Calculated properties

HSE06, on the structure from r²SCAN+U+rVV10 gives CuBeF4 (P21/c) a high-frequency dielectric constant ε∞ of 2.10.

r2SCAN predicts that SrPd2Ge (R-3m) has a ρ(300 K) of 14.5 μΩ·cm.

Boltzmann equation in r²SCAN gives Tl2Ag2HgZn3As4Se12 (C2) (temperature: 300) a lattice thermal conductivity (κxx + κyy + κzz)/3 at 300 K (r2SCAN, BTE) of 0.28 W m⁻¹ K⁻¹, a 300 K lattice thermal conductivity (LTC) in the lowest-κ direction from r2SCAN Boltzmann transport calculations of 0.28 W m⁻¹ K⁻¹, a r2SCAN Boltzmann-transport lattice thermal conductivity anisotropy (highest/lowest direction) at 300 K of 1.03, a mean fractional phonon linewidth ⟨Γ/ω⟩ at T = 300 K from r²SCAN of 5.8 % and a relative coherence contribution to the lattice thermal conductivity at 300 K (r2SCAN) of 56 %.

r2SCAN gives NiTh2Te6 (Pm) a magnetic moment of 0.00 μ_B/atom.

r2SCAN gives pseudowollastonite-type strontium germanate an electron effective mass for density of states calculations of 0.45 m_0, a hole density-of-states effective mass of 6.28 m_0, a minimum energy separation to the next conduction band for states near the CBM of 1.26 eV, an electron effective mass in the lightest direction of 0.45 m_0, a maximum directional electron effective mass of 0.46 m_0 and an abs(Ec↑ − Ec↓) of 0.00 eV.

r2SCAN predicts that a (100)-oriented surface of Sr2Pb (Pnma) has a surface energy σ of 0.56 J/m².

GW (G0W0 from HSE06) gives trirutile magnesium bismuthate (start: HSE06) a calculated E_gap of 1.59 eV. When it is measured, the band gap is 1.8 eV (powder, optical band gap).

Boltzmann equation in the hybrid HSE06 gives Sc2O2Te (P21/m) (temperature: 300) an orientationally averaged κph at T = 300 K from the BTE with HSE06 force constants of 6.48 W m⁻¹ K⁻¹, a smallest eigenvalue of the HSE06 κl tensor at 300 K of 4.22 W m⁻¹ K⁻¹, a ratio of the largest to the smallest principal lattice thermal conductivity at 300 K calculated with the HSE06 hybrid functional of 2, a mode-averaged phonon linewidth normalized by frequency at 300 K with the HSE06 hybrid functional of 1.7 % and a κC/(κP + κC) at 300 K (phonon BTE, HSE06) of 3.91 %.

r2SCAN predicts that Cu3NiPd2O6 (Pmna) (temperature: 300) has a four-phonon contribution to the total scattering rate of heat-carrying phonons at 300 K (BTE, r2SCAN) of 8.8 %, a phonon mean free path at which the normalized cumulative κL reaches 0.5 (BTE with r2SCAN, T = 300 K) of 177.7 nm and a r2SCAN isotope effect P = (κ_pure − κ_nat)/κ_nat on the lattice thermal conductivity at 300 K of 5.4 %.

r²SCAN+DMFT at 600 K with a fixed double counting, paramagnetic, with an assumed rate for phonons gives Ta5Fe6GeSb4 (I-4) (double counting: fixed, bands: r2scan, kelvin: 600) a dc resistivity ρ at T = 600 K (DMFT) of 3003 μΩ·cm.

r²SCAN+rVV10 predicts that wurtzite HgTe (P63mc) has a ρ of 7.84 g/cm3, a ΔE vs. competing phases of 8 meV atom⁻¹, an atomization energy per atom of 1.78 eV/atom and a DOS at the Fermi level of 0.00 per eV per atom. In experiments on HgTe (F-43m), the density is 8.079 g/cm³ (single crystal, 290 K) and the cohesive energy is 295 kJ/mol (heats of formation).

r²SCAN+U gives KCoMn2O6 (P-1) a cell volume per atom of 11.3 A^3/atom.

r²SCAN+U gives KNi2CoO6 (P1) an enthalpy of formation of -1.05 eV/atom.

r2SCAN predicts that In2Si2O7 (indium disilicate) (P41212) has a r2SCAN high-frequency relative permittivity of 3.41.

r²SCAN+D4 gives 2H-MoSe2 (P63/mmc) a cell volume per atom of 21.1 A^3/atom.

r2SCAN predicts that a (111)-oriented surface of Li2CuSn (F-43m) has a surface energy σ of 0.66 J/m².

HSE06 gives Ra6ThO8 (Fm-3m) a calculated minimum direct band gap of 3.57 eV.

r2SCAN gives Ta2Os3IrZn2 (P4/mmm) a ρ of 17.52 g/cm3, a ΔE vs. competing phases of 80 meV atom⁻¹, an atomization energy per atom of 6.52 eV/atom and a DOS at the Fermi level of 0.30 per eV per atom.

AMSET in r²SCAN predicts that GeSi15C16 (P-42m) (temperature: 300, carriers: electrons, doping: 19) has an n-type Seebeck coefficient S (10¹⁹ cm⁻³, 300 K, AMSET) of -253 μV K⁻¹.

r²SCAN, with independent particles predicts that BaOs4Si4 (I4/m) has an Im(ñ) of the film at 193 nm of 1.83, a n (film, λ = 193 nm) of 2.00 and a thickness giving an optical density (OD) of 3 at a wavelength of 193 nm of 58 nm.

HSE06 gives NiPdO2 (Pmmm) (temperature: 300) a lattice thermal conductivity along the most conductive direction at 300 K from the Boltzmann transport equation with HSE06 of 132.22 W m⁻¹ K⁻¹, an average isotopically pure lattice thermal conductivity at 300 K (BTE, HSE06) of 141.33 W m⁻¹ K⁻¹, a HSE06-BTE ratio of four-phonon to total scattering for heat-conducting modes at T = 300 K of 4.4 %, a HSE06 BTE mean free path Λ50 at 50% thermal conductivity accumulation at 300 K of 191.5 nm, an aa component of the lattice thermal conductivity tensor at 300 K (phonon Boltzmann equation, DFT-HSE06) of 132.22 W m⁻¹ K⁻¹ and a κph,b (300 K, HSE06 BTE) of 130.59 W m⁻¹ K⁻¹.

r2SCAN gives CsHf6O2(CN2)3F15 (P3m1) a calculated E_gap of 3.91 eV.

HSE06 gives MnGeO4 (Cmmm) a cell volume per atom of 9.2 A^3/atom.

r2SCAN predicts that KNa2Pb3Mg3In3Se12 (P2/m) has a low-frequency dielectric constant of 34.4.